[DD-r²SCANH] trigonal CsLaZnF6 in P312, #149: computed band gap = 10.96 eV
[PBEsol+DMFT] orthorhombic MnPt3Pd in Imm2, #44 (remark: not the ground state): computed band gap = 0.00 eV
[vdW-DF3-opt2] monoclinic Cu2Te in P2_1/c, #14: computed band gap = 0.00 eV; vs experiment: Cu2Te (phase not stated): optical gap 1.08 eV
[MS-B86bl] orthorhombic W3Mo4 in Fmm2, #42, at 2 GPa: computed band gap = 0.00 eV
[GGA-PBEsol] PuOs2 in P63/mmc, +1.5% shear strain between [1-100] and [11-20]: computed band gap = 0.00 eV
[OFR2] triclinic C10H6S2 in P-1, #2: computed band gap = 2.57 eV
[r²SCAN] ScNbRuIn in P4mm, -0.8% uniaxial strain along [100]: computed band gap = 0.00 eV
[HSE] rhombohedral WO3 in R-3c, #167: computed band gap = 2.13 eV; vs experiment: WO3 (P21/c): band gap 2.8 eV (n-type)
[HISS] C2N2Se in Cmce, at 4 GPa: computed band gap = 4.83 eV
[r²SCAN] SrCaPt6Al4 in P6/mmm, on the lattice of SrCaPt6Ga4: computed band gap = 0.00 eV
[r²SCAN] rhombohedral Hf4C3 in R-3m, #166: computed band gap = 0.00 eV
[r²SCANh] alpha-PbO2-type GeO2, biaxial ε∥ = -2%, (010) plane: computed band gap = 4.11 eV; vs experiment: unstrained GeO2 (rutile, P42/mnm): band gap 4.6 eV (single crystal, spectroscopic ellipsometry)
[r²SCAN] cubic Hf4Ag3AuCu16 in P-43m, #215: computed band gap = 0.00 eV
[HSE] orthorhombic TiSnO4 in P2_12_12_1, #19: computed band gap = 4.41 eV
[B3PW91] tetragonal Hg2MgSTe2 in I-4m2, #119, biaxial ε∥ = -1%, (110) plane: computed band gap = 1.26 eV
[GGA-PBEsol] orthorhombic Zr2Cr2CN3 in Imm2, #44, ferromagnetically ordered: computed band gap = 0.00 eV
[v2-sregTM] trigonal V2ReS4Se2 in P3m1, #156: computed band gap = 0.00 eV
[HSE] gamma′-Ni3Al, biaxial ε∥ = +2%, (001) plane: computed band gap = 0.00 eV; vs experiment: unstrained Ni3Al (Cu3Au type, Pm-3m): band gap 0 eV (a metal, no gap)
[r²SCAN+SOC] Hf4Ta4Ti7Mn in P-43m: computed band gap = 0.00 eV
[evGW0@r²SCAN] monoclinic LaAlSe2 in Cm, #8, at 3 GPa (remark: doubtful): computed band gap = 1.11 eV
[HSE12s+SOC] HfZr4In in Cmmm: computed band gap = 0.00 eV
[GW (G0W0 from r²SCAN)] monoclinic In2O3 in C2/m, #12, biaxial ε∥ = -3%, (001) plane: computed band gap = 1.94 eV; vs experiment: unstrained In2O3 (Ia-3): optical gap 3.7 eV
[HSE] orthorhombic Zn7S3Se4 in Imm2, #44, biaxial ε∥ = -0.5%, (001) plane: computed band gap = 2.58 eV
[HSE] CdHfSi2O7 in C2: computed band gap = 5.50 eV